Computed values

formula & symmetry & system & functional & calculated energy band gap [eV] & experimental value \\
\hline
orthorhombic BaPbZr$_2$O$_6$ & Pmm2, No. 25 & - & GW (G₀W₀@PBEsol) & 4.3 & - \\
monoclinic ordered Sn$_{0.75}$Ge$_{0.25}$O & Cm, No. 8 & - & DFT (r2SCAN) & 1.7 & - \\
tetragonal BeMg$_3$O$_4$ & I$\bar{4}$2m, No. 121 & - & WC & 3.7 & - \\
trigonal Ga$_2$AlAs$_3$ & P3m1, No. 156 & +2.4% biaxial strain in the (0001) plane, other dimensions held & HSE06@PBE & 1.1 & - \\
monoclinic ordered In$_{0.25}$Ga$_{0.25}$Al$_{0.5}$N & Pm, No. 6 & +0.75% uniaxial strain along [100] & HSE06@PBE & 2.8 & - \\
trigonal CuCdO$_2$ & P3m1, No. 156 & on the lattice of CuZnO2 & rSCAN & 0.0 & - \\
trigonal MgB$_2$I$_8$ & P$\bar{3}$m1, No. 164 & - & PBE0@PBE & 2.3 & - \\
trigonal ordered Mg$_{0.25}$Zn$_{0.75}$O & P3m1, No. 156 & +4.5% uniaxial strain along [0001] & GW (G₀W₀@PBEsol) & 2.3 & Mg0.25Zn0.75O (alloy, wurtzite, P63mc): band gap = 3.8 eV (film, 300 K, optical absorption) \\
Ag2HgIn2S5 & P3m1 & - & optB88-vdW & 0.0 & - \\
hexagonal ordered WSe$_{0.5}$Te$_{1.5}$ & P$\bar{6}$m2, No. 187 & P3m1 order with 0% unlike pairs & PBE0@PBE & 1.4 & - \\
LuYAl2O6 & P-3m1 & - & DFT-PBE & 3.6 & - \\
wurtzite MgO & P6$_3$mc, No. 186 & - & HSE06@PBE & 5.0 & MgO (NaCl type, Fm-3m): band gap = 8.0 eV \\
tetragonal ordered InP$_{0.5}$As$_{0.5}$ & P$\bar{4}$m2, No. 115 & - & hybrid DFT (HSE06) & 0.9 & - \\
CdSnO2 & P4mm & - & r2SCAN+rVV10 & 0.7 & - \\
trigonal Sr$_3$HfTi$_2$O$_9$ & P$\bar{3}$m1, No. 164 & -1.5% biaxial strain in the (0001) plane & hybrid DFT (HSE06) & 3.8 & - \\
trigonal CdAl$_2$HfO$_6$ & P$\bar{3}$m1, No. 164 & +1.5% biaxial strain in the (0001) plane & HSE06@PBE & 3.4 & - \\
triclinic ordered GeS$_{0.2}$Se$_{0.4}$Te$_{0.4}$ & P1, No. 1 & - & DFT-PBEsol & 0.1 & - \\
NaMgF3 & Pm-3m & - & DFT-PBEsol & 6.0 & - \\
tetragonal Ca$_2$TiSnO$_6$ & P4mm, No. 99 & - & DFT (r2SCAN) & 2.4 & - \\
monoclinic GdTaO$_4$ & P2/c, No. 13 & - & HSE03 & 5.4 & - \\
hexagonal AlBP$_2$ & P$\bar{6}$m2, No. 187 & - & hybrid DFT (HSE06) & 0.6 & - \\
trigonal ZrHf$_2$SSe$_5$ & P3m1, No. 156 & +1% uniaxial strain along [0001] & HSE06@PBE & 1.2 & - \\
trigonal ZnSnPbCl$_6$ & P312, No. 149 & - & HSE03 & 2.3 & - \\
CdZnSe2 & P-4m2 & - & DFT-PBEsol & 0.7 & CdZnSe2 (alloy, F-43m): band gap = 2.1 eV (experimental value quoted from Adachi's 2009 compilation) \\